MoCo2B4 (Immm): calculated and measured properties

Volume
- calculated, optB88-vdW: 8.278 Å³/atom
- calculated, PET-OMat-S (machine-learned potential): 8.234 Å³/atom
- calculated, DFT (LDA): 7.863 Å³/atom
- calculated, BEEF-vdW: 8.261 Å³/atom
- calculated, DFT (PBEsol): 8.042 Å³/atom
- calculated, MACE-MPA-0 (machine-learned potential): 8.186 Å³/atom
- calculated, AM05: 7.994 Å³/atom
- calculated, DFT (r2SCAN): 8.102 Å³/atom
- calculated, vdW-DF-cx: 8.161 Å³/atom
- calculated, DFT (PBE): 8.238 Å³/atom
- calculated, SevenNet-0 (machine-learned potential): 8.29 Å³/atom
- calculated, hybrid DFT (HSE06): 7.969 Å³/atom
- calculated, SevenNet-l3i5 (machine-learned potential): 8.277 Å³/atom
- calculated, r2SCAN+rVV10: 8.065 Å³/atom
- experiment: 8.34 Å³/atom (diffraction)

Young's modulus
- calculated, DFT (r2SCAN): 494 GPa
- calculated, DFT (PBE): 456 GPa
- experiment: 420 GPa (nanoindentation)